Calculated properties

Within r2SCAN meta-GGA, the (010) facet of CuNb3Ru2Sn3 [Cc, no. 9] is found to have a surface energy γ of 1.90 J m-2.
Within VASP (PBEsol with hybrid band edges), CuI:Li (N_Li = 10^16 cm⁻³, T_growth = 200 °C, anion share = 0.69) is found to have a log10 of the hole concentration in cm⁻³ of 18.53, an acceptor binding energy of 0.150 eV, a compensating charge density (log10 of the value in cm⁻³) of 16.51 and a supersaturation (μ − μ_sat) of -0.485 eV.
LaSb2O4Cl [P4/mmm] was studied in r2SCAN meta-GGA, where its ρ_calc equals 5.98 g/cm^3, its decomposition energy ΔEd (compound minus competing phases) equals 96 meV atom⁻¹ and its cohesive energy of the solid equals 4.83 eV/atom.
Within r2SCAN meta-GGA, Ni6SnTa [P4/mmm, no. 123] is found to have a ρ_calc of 11.02 g/cm^3, a decomposition energy ΔEd (compound minus competing phases) of 6 meV atom⁻¹, a cohesive energy of the solid of 5.13 eV/atom and a D(EF) of 0.51 per eV per atom.
Within HSE06 hybrid DFT, BaIn3I5 [Cmcm] is found to have a computed band gap Eg of 2.24 eV.
V3Zn2Ga2Al5 [P4/mmm] was studied in r2SCAN meta-GGA, where its ρ_calc equals 5.45 g/cm^3, its decomposition energy ΔEd (compound minus competing phases) equals 4 meV atom⁻¹, its cohesive energy of the solid equals 3.65 eV/atom and its D(EF) equals 0.29 per eV per atom.
Within r2SCAN meta-GGA, an interstitial H atom in B2CRh2Sm [I4/mmm, no. 139] (remark: 4f moments left out) is found to have an Eb of one added H atom of -0.43 eV, a relaxation volume of one H interstitial of 2.3 Å^3 and a M_tot(host cell + one H atom) − M_tot(host cell) of 0.00 Bohr magnetons.
Within r2SCAN meta-GGA, LuPS [Pnma] is found to have a ρ_calc of 7.15 g/cm^3, a decomposition energy ΔEd (compound minus competing phases) of -7 meV atom⁻¹, a cohesive energy of the solid of 5.26 eV/atom and a D(EF) of 0.01 per eV per atom.
The (010) surface of Tm2AlSi2 [Immm] was studied in r2SCAN meta-GGA, where its surface energy γ equals 1.32 J m-2.
Within HSE (33% exact exchange) defect energies in mass action, ZnTe, doped with 10^19.4 cm⁻³ Li, grown at 800 °C with anion share 1 is found to have a log10 of the hole concentration in cm⁻³ of 19.21 and a compensating charge density (log10 of the value in cm⁻³) of 18.32.
Within r2SCAN meta-GGA, an interstitial H atom in Ni3Sc2 [Immm, no. 71] is found to have an Eb of one added H atom of 0.36 eV, a relaxation volume of one H interstitial of 1.7 Å^3 and a M_tot(host cell + one H atom) − M_tot(host cell) of 0.00 Bohr magnetons.
Within our DFT code (LDA), Tl impurity in Cu at 500 °C and +0.4 GPa (remark: positive pressure is hydrostatic tension) is found to have a barrier height of the exchange jump of 0.315 eV, a solute relaxation volume (ΔV_rel) of 11.8 Å^3, an attempt frequency of 2.20 THz and a log₁₀ D_solute (cm²/s) of -13.23.
H in Rh with 100 ppm Ir at 150 °C was studied in our DFT code (LDA), where its migration barrier equals 0.557 eV, its trap binding energy equals -0.00795 eV, its log10 of the apparent diffusivity in m²/s equals -12.96 and its log₁₀ of the permeability Φ in mol/(m·s·Pa^0.5) equals -12.83.
Within HSE06 hybrid DFT, ZnAl2Te4 [I-4] is found to have a computed direct band gap of 2.53 eV.
DyGa2Te2 [P-3m1, no. 164] was studied in r2SCAN meta-GGA, where its formation enthalpy equals -0.83 eV/atom.
Within PBE0, HfO8Te3 [Ia-3, no. 206] is found to have a mean atomic volume of 15.6 Å³ per atom. When it is measured, the volume is 14.99 Å³/atom (diffraction).